Simulation summary

Ti4C2PSe (P-6m2) was studied in DFT (r2SCAN), where its incompressibility equals 184 GPa. Within PET-OMat-S (machine-learned potential), Ru5CuGa4 (P4/mmm, tetragonal) is found to have an elastic tensor component C44 of 105.8 GPa, a Poisson's ratio (Voigt–Reuss–Hill average) of 0.319, a polycrystalline P-wave velocity of 5.438 km/s, an aggregate shear-wave velocity V_S of 2.806 km/s and a Debye temperature from elastic wave velocities of 390.5 K. Within DFT (r2SCAN), Ba3Mn2FeO9 (P3m1, trigonal) is found to have a net magnetic moment μ of 0.27 μB/atom. Within hybrid DFT (HSE06), Fe5Ir (Amm2) (+0.75% shear strain between [100] and [001]) (remark: doubtful) is found to have a highest spin magnetic moment among all atomic sites of 3.039 Bohr magnetons. VSn2Se6 (C2/m, monoclinic) (+1% strain applied along the [010] axis) was studied in rev-vdW-DF2, where its net magnetic moment μ equals 0.08 μB/atom. Within DFT (LDA), SrAuSn2 (Cmcm) (remark: doubtful: it includes the strain energy of another functional's geometry) is found to have a formation energy from the elements of -0.62 eV atom⁻¹. Cs3RbIr2Cl2Br10 (Pmm2, orthorhombic) (at a pressure of 4 GPa) was studied in DFT (LDA) (remark: doubtful: the smearing may have much effect on the result), where its net magnetic moment μ equals 0.00 μB/atom. B4NP2As (Pmm2, orthorhombic) was studied in mBEEF, where its formation energy from the elements equals -0.20 eV atom⁻¹. CuAg5As2S8 (C2, monoclinic) (at a pressure of 1 GPa) was studied in hybrid DFT (HSE06), where its a-axis length equals 8.061 Å, its b equals 10.69 Å, its lattice parameter c equals 8.074 Å, its density ρ equals 4.817 g cm⁻³, its mean NN distance equals 2.301 Å and its distance from arsenic to the closest atom in its first coordination shell equals 2.166 Å. HfScAl (P63/mmc, hexagonal) was studied in hybrid DFT (HSE06), where its N(E) within ~0.2 eV of E_F equals 1.108 states/eV per atom. Within r2SCAN0, CdHfF6 (R-3) is found to have a calculated electronic band gap of 9.29 eV. In2Sb2B3N7 (Imm2) was studied in DFT (r2SCAN), where its calculated electronic band gap equals 0.00 eV. Within DFT (PBEsol), Ba3CaPb2O8 (P-3m1) is found to have a volume of 18.2 A^3/atom. Li2CaAg2P2 (R-3m, rhombohedral) (biaxially strained by -1.6% in the (10-10) plane) was studied in DFT (PBEsol), where its N(E) within ~0.2 eV of E_F equals 0.128 states/eV per atom, its strain energy E_s equals 3.375 meV per atom and its average in-plane stress (tensile positive) equals -1.925 GPa. Within SevenNet-0 (machine-learned potential), NiAs-type CrS (P63/mmc, hexagonal) (at the lattice parameters of TiS) is found to have an incompressibility of 7 GPa. Within DFT (LDA), CeAu2Ga2 (I4/mmm, tetragonal) (at the lattice parameters of CeAu2Si2) (remark: doubtful) is found to have a N(E) within ~0.2 eV of E_F of 1.726 states/eV per atom and a highest spin magnetic moment among all atomic sites of 0.444 Bohr magnetons. Within vdW-DF3-opt1, Sc3RuIr2Al3 (P-62m) (-1.2% uniaxial strain along [0001]) is found to have a strain energy E_s of 0.839 meV per atom and a uniaxial tensile stress (negative in compression) of -1.331 GPa. Within rVV10, GaNCl (C2/m, monoclinic) is found to have a formation energy from the elements of -0.62 eV atom⁻¹. Within hybrid DFT (HSE06), SiO2 (P6322, hexagonal) (-2.4% strain applied along the [11-20] axis) is found to have a volume of 15.6 A^3/atom. Measurements on unstrained SiO2 (P3221) find a volume of 12.54 Å³/atom (diffraction). Within hybrid DFT (HSE06), LuBiO4 (P2/c, monoclinic) is found to have a calculated lowest direct band-gap energy E_dir of 1.948 eV. LaMn2Si2N (Cmmm, orthorhombic) (+0.5% strain applied along the [100] axis) was studied in OFR2, where its N(E) within ~0.4 eV of E_F equals 0.573 states/eV per atom and its highest spin magnetic moment among all atomic sites equals 2.248 Bohr magnetons. Sr2LaTaO6 (C2/m, monoclinic) (biaxially strained by -1% in the (001) plane) was studied in DFT (PBEsol), where its effective mass of electrons equals 0.74 mₑ. Within DFT (PBEsol), Y3Ir (Cmcm, orthorhombic) (at a pressure of 2 GPa) is found to have a N(E) within ~0.2 eV of E_F of 1.143 states/eV per atom. Within SOGGA, Ag3BiSe4 (Pc, monoclinic) (remark: doubtful: it includes the strain energy of another functional's geometry) is found to have a ΔE vs. I-42m order of 21.99 meV per atom.